{"formula": "delafossite AgAlO2", "sg": "R-3m, rhombohedral", "measured": "highest zone-centre phonon 711 cm⁻¹ (3-layer polytype, powder, Raman)", "xc": "PET-OMat-S (machine-learned potential)", "remark": "without LO-TO splitting", "highest Γ-point phonon frequency [cm⁻¹]": 666}
{"formula": "cubic CeO2", "case": "uniaxial strain ∥ [111]: +4.5%, transverse dimensions constant", "xc": "PBE", "mean distance to the closest neighbouring atom [Å]": 2.377, "distance from oxygen to the closest atom in its first coordination shell [Å]": 2.377, "longest O bond length in the first coordination shell [Å]": 2.476}
{"formula": "InAlP2", "sg": "R3m", "case": "+1% biaxial strain in the (0001) plane", "measured": "Al0.5In0.5P (alloy, F-43m): smallest direct gap 2.69 eV (film, 5 K)", "xc": "HSE03", "calculated minimum direct band gap [eV]": 1.805}
{"formula": "ordered CaMg0.5Zn1.5O3", "sg": "R3, rhombohedral", "xc": "PBEsol", "calculated minimum direct band gap [eV]": 1.622}
{"formula": "Nb5Cu4Si4", "sg": "I4/m, tetragonal", "case": "(001) biaxial strain, ε = +1%", "xc": "PBE", "lattice strain perpendicular to the (001) planes [%]": -0.887}
{"formula": "Ca4ZnO5", "sg": "I4/m, tetragonal", "xc": "MACE-MPA-0 (machine-learned potential)", "Voigt–Reuss–Hill shear modulus [GPa]": 62.85, "E_VRH [GPa]": 158.1, "elastic tensor component C11 [GPa]": 188.8, "elastic tensor component C12 [GPa]": 80.74, "elastic tensor component C13 [GPa]": 63.42, "elastic tensor component C33 [GPa]": 188.8}
{"formula": "ordered CuIn0.5Al0.5O2", "sg": "P-3m1, trigonal", "xc": "RPBE", "elastic tensor component C33 [GPa]": 372.6, "elastic tensor component C44 [GPa]": 18.26, "Hill-averaged Poisson ratio": 0.355, "polycrystalline longitudinal elastic wave velocity vl [km/s]": 5.742, "S-wave velocity of the polycrystalline material [km/s]": 2.726, "Debye characteristic temperature from elastic data [K]": 393.0}
{"formula": "ordered Sn0.1Si0.4Ge0.5", "sg": "I-4m2, tetragonal", "case": "(001) biaxial strain, ε = -3.6%", "xc": "PBEsol", "E_strain [meV per atom]": 26.61, "average in-plane stress (tensile positive) [GPa]": -5.391}
{"formula": "Ga2S2Te", "sg": "I41md", "xc": "HSE06@PBE", "calculated band-gap energy [eV]": 2.86}
{"formula": "beta-Si3N4", "sg": "P63/m", "case": "at 10 GPa", "measured": "Si3N4 (γ, spinel, Fd-3m) at ambient pressure: band gap 5.05 eV", "xc": "r²SCAN", "calculated minimum direct band gap [eV]": 5.352}
{"formula": "WCrO6", "sg": "P21/m, monoclinic", "case": "(001) biaxial strain, ε = +1%", "xc": "rev-vdW-DF2", "a-axis lattice constant [Å]": 3.935, "b [Å]": 3.657, "c lattice constant [Å]": 13.63, "crystallographic density Dx [g cm⁻³]": 5.617, "mean distance to the closest neighbouring atom [Å]": 1.730, "distance from oxygen to the closest atom in its first coordination shell [Å]": 1.586}
{"formula": "AlNO4", "sg": "P3221", "xc": "PBE", "effective mass of electrons [m₀]": 0.56}
{"formula": "CoGe", "sg": "Pnma, orthorhombic", "xc": "LAK", "remark": "doubtful: it includes the strain energy of another functional's geometry", "formation enthalpy [eV per atom]": 0.17}
{"formula": "ordered Sn0.1Ge0.1Si0.8", "sg": "R3m, rhombohedral", "case": "(0001) biaxial strain, ε = +0.75%", "xc": "PET-OMAD-S (machine-learned potential)", "E_strain [meV per atom]": 1.262, "average in-plane stress (tensile positive) [GPa]": 1.232}
{"formula": "B2 AuY", "sg": "Pm-3m, cubic", "xc": "PBE", "bulk modulus B [GPa]": 85}
{"formula": "rhombohedral MoS2", "measured": "MoS2 (2H, P63/mmc): electronic permittivity 15.2 (in the basal plane, 298 K, Lorentz oscillator reflectance fit)", "xc": "PBE+D2", "direction-averaged optical dielectric constant": 13.09}
{"formula": "Pb3Si", "sg": "P-4m2, tetragonal", "xc": "r²SCAN", "elastic tensor component C13 [GPa]": 30.76, "elastic tensor component C33 [GPa]": 48.21, "elastic tensor component C44 [GPa]": 13.09, "Hill-averaged Poisson ratio": 0.360, "polycrystalline longitudinal elastic wave velocity vl [km/s]": 2.610, "S-wave velocity of the polycrystalline material [km/s]": 1.221}
{"formula": "Mn2NiZnAl4", "sg": "Pmmm, orthorhombic", "case": "(001) biaxial strain, ε = -3%", "xc": "PBE", "a-axis lattice constant [Å]": 2.724, "b [Å]": 5.444, "c lattice constant [Å]": 7.124, "crystallographic density Dx [g cm⁻³]": 5.374, "mean distance to the closest neighbouring atom [Å]": 2.599, "distance from manganese to the closest atom in its first coordination shell [Å]": 2.575}
{"formula": "WO2", "case": "free-standing 2D crystal", "xc": "revPBE", "electron affinity [eV]": 4.88}
{"formula": "MnCoPt6", "sg": "P4/mmm, tetragonal", "xc": "PBEsol", "magnetization M [Bohr magnetons per atom]": 0.91}
{"formula": "MnAl", "sg": "Pm-3m, cubic", "xc": "PBEsol", "atomic volume [Å³/atom]": 12.4}
{"formula": "ordered Al0.2Sc0.8N", "sg": "R-3m, rhombohedral", "xc": "HSE06", "calculated band-gap energy [eV]": 1.18}
{"formula": "HfWTi2O8", "sg": "Cm", "case": "+4.5% uniaxial strain along [010], other dimensions held", "xc": "r²SCAN", "mean distance to the closest neighbouring atom [Å]": 1.920, "distance from oxygen to the closest atom in its first coordination shell [Å]": 1.763, "longest O bond length in the first coordination shell [Å]": 2.286}
{"formula": "AgCrF3", "sg": "I4/mcm", "case": "no spin", "xc": "PBEsol", "atomic volume [Å³/atom]": 11.9}